Q: What does HSE06@PBE give for spinel cadmium aluminum oxide?
A: The calculated bandgap energy is 4.22 eV.

Q: What does HSE06 give for SrPbZrTiO6 [I-4]?
A: The calculated bandgap energy is 3.78 eV.

Q: What does HSE06@PBE give for the (11-20) facet of MgCdSTe [#156] (6.5 Å film)?
A: The calculated bandgap energy is 2.85 eV.

Q: What does PBEsol give for InAlGaN₃ [#8]?
A: The calculated bandgap energy is 1.29 eV.

Task: estimate the PBEsol result for WMoS₂Se₂ [#8].
Answer: calculated bandgap energy 0.81 eV
As measured, WMoS2Se2 (alloy, P63/mmc) has an optical gap of 1.74 eV (nanostructure, UV-Vis absorbance).

Q: What does HSE06 give for zirconium titanate [#4]?
A: The calculated bandgap energy is 4.12 eV.
In experiments on ZrTiO4 (alloy, Pbcn), the band gap is 3.65 eV (diffuse reflectance at room temperature).

Task: estimate the HSE06@PBE result for W2S3Se [Pm].
Answer: calculated bandgap energy 1.35 eV

Task: estimate the HSE06@PBE result for BaSrF₂Cl₂ [#74].
Answer: calculated bandgap energy 7.08 eV

Task: estimate the r²SCAN result for the (110) facet of Ni₂Au₃Al₃ [#99] (4.6 Å film).
Answer: calculated bandgap energy 0.00 eV

Task: estimate the PBEsol result for the (111) surface of diamond-cubic Ge [Fd-3m] (16.6 Å film, hydrogen-capped) (remark: doubtful: the gap is so narrow that the bands may be crossed or inverted).
Answer: calculated bandgap energy 0.10 eV

Task: estimate the PBEsol result for Mn2STe [R3m].
Answer: calculated bandgap energy 0.00 eV

Q: What does PBEsol give for Na₂TiWO₆ [#146]?
A: The calculated bandgap energy is 2.06 eV.

Q: What does HSE06 give for the (010) facet of SnGeN₂ [#46] (11.7 Å film)?
A: The calculated bandgap energy is 1.26 eV.

Q: What does HSE06@PBE give for Al3GaN4 [P-43m]?
A: The calculated bandgap energy is 4.68 eV.
When Al3GaN4 (alloy, P63mc) is measured, the band gap is 5.2 eV (film, doped, 295 K, photoluminescence).

Q: What does PBEsol give for Li₄AsP₃Se₈ [#8]?
A: The calculated bandgap energy is 0.00 eV.

Q: What does r²SCAN give for the (100) facet of Fe₂CoNi [#44] (6.2 Å film)?
A: The calculated bandgap energy is 0.00 eV.

Q: What does r2SCAN+D3(BJ) give for a two-dimensional (2D) nanosheet of InGaSe₂ [#156] (2 layers)?
A: The calculated bandgap energy is 1.45 eV.

Task: estimate the WC result for diamond (carbon).
Answer: calculated bandgap energy 4.14 eV
When it is measured, the band gap is 5.3 eV (diamond, 298 K).

Task: estimate the HSE06 result for Ag4GeCS6 [Cm].
Answer: calculated bandgap energy 1.44 eV

Q: What does rev-vdW-DF2 give for Ge₂TeSe [#26]?
A: The calculated bandgap energy is 0.38 eV.

Q: What does HSE06@PBE give for the (10-10) facet of wurtzite cadmium monosulfide [#186] (7.3 Å film)?
A: The calculated bandgap energy is 2.46 eV.
In the lab, bulk CdS (hexagonal, P63mc) shows a band gap of 2.42 eV.

Task: estimate the PBEsol result for In₂AsP [#156] (remark: doubtful: the gap is so narrow that the bands may be crossed or inverted).
Answer: calculated bandgap energy 0.10 eV

Task: estimate the PBE result for YFeNiSi₂ [#119].
Answer: calculated bandgap energy 0.00 eV

Q: What does revTPSS give for the (11-20) surface of Sn2GeSeTe2 [P3m1] (8.5 Å film)?
A: The calculated bandgap energy is 0.61 eV.